MgYPt₂ intermetallic [Fm-3m] | LAK | DOS within ~0.2 eV of E_F: 0.453 states/eV per atom | average band velocity magnitude at E_F: 8.152 10⁵ m/s
Al₂Ga₂N₃As [P3m1], at 5 GPa | PET-MAD-S 1.6 (machine-learned potential) | atomic volume: 12.7 Å³/atom
Ca₂AuSi (calcium gold silicide) [Fm-3m] | r2SCAN meta-GGA | volumetric mass density: 5.446 g/cm3 | nearest-neighbor distance averaged over all atoms: 3.115 angstrom | lattice constant a: 7.194 angstrom | average nearest-neighbor distance at the 8-coordinate Au site: 3.115 angstrom
BaZrP₂ (barium zirconium phosphide) [R-3m] | DFT (PBEsol) | DOS within ~0.2 eV of E_F: 0.196 states/eV per atom | average band velocity magnitude at E_F: 5.452 10⁵ m/s | VRH shear modulus G: 44.66 GPa | aggregate Young's modulus Y (VRH): 112.2 GPa | C11: 123.8 GPa | C12: 36.87 GPa
Fe2PtPd [P4/mmm], +2.4% biaxial strain in the (001) plane, other dimensions held | HSE06 hybrid DFT | DOS within ~0.2 eV of E_F: 0.374 states/eV per atom | spin polarisation near the Fermi level: -58.38 % | largest single-site spin moment (m_max): 3.560 Bohr magnetons | strain energy: 10.95 meV atom⁻¹ | mean in-plane normal stress in the tension-positive convention: 5.526 GPa
Mn₂Ge (manganese germanide) [P6₃/mmc], -1% isotropic strain within the (0001) plane | SevenNet-0 (machine-learned potential) | atomic volume: 12.5 Å³/atom
Al₂Ga₃N₄P [Cm] | DFT (PBEsol) | lowest optical-branch frequency at the BZ center (negative for an imaginary mode): 101.2 cm⁻¹
In2AlP2As [P3m1], -4.5% biaxial strain in the (0001) plane | DFT (PBEsol) | lowest optical-branch frequency at the BZ center (negative for an imaginary mode): 43.82 cm⁻¹ | κ_l,avg (300 K): 23.57 W/(m·K) | 300 K lattice thermal conductivity (LTC) transverse to the c axis: 24.17 W/(m·K) | c-axis lattice thermal conductivity at 300 K: 22.36 W/(m·K) | κ_l,avg (300 K, no isotope scattering): 23.62 W/(m·K)
CaCdAl₈O₁₄ (calcium cadmium aluminum oxide) [C2], uniaxial [010] strain of +0.75% | r2SCAN meta-GGA | lowest optical-branch frequency at the BZ center (negative for an imaginary mode): 103.6 cm⁻¹ | average high-frequency dielectric constant: 2.777 | isotropically averaged refractive index n(λ → ∞): 1.667
TaNi₃Al₂ intermetallic [P4/mmm] | DFT (PBEsol) | bulk modulus B_0: 192 GPa
MoF₅ (molybdenum fluoride) [C2/c] | DFT-LDA | atomic volume: 12.1 Å³/atom; vs measured: MoF5 (C2/m): volume 14.65 Å³/atom (diffraction)
TaNbAs2O10 [Amm2] | HSE06 hybrid DFT | atomic volume: 14.7 Å³/atom
Mn2As [P4/nmm], +2% uniaxial strain along [100] | HSE06 hybrid DFT | atomic volume: 18.0 Å³/atom; vs measured: unstrained Mn2As (P4/nmm): volume 14.86 Å³/atom (diffraction)
Ge₂S₃Te [Pm], fixed Hf₂S₃Te cell | HSEsol | calculated energy band gap: 0.00 eV
CaMgAu₂Ga intermetallic [F222] | HSEsol | DOS within ~0.4 eV of E_F: 0.373 states/eV per atom
Rb₂AuAs (rubidium gold arsenide) [Cmcm] | DFT (PBEsol) | bulk modulus B_0: 20 GPa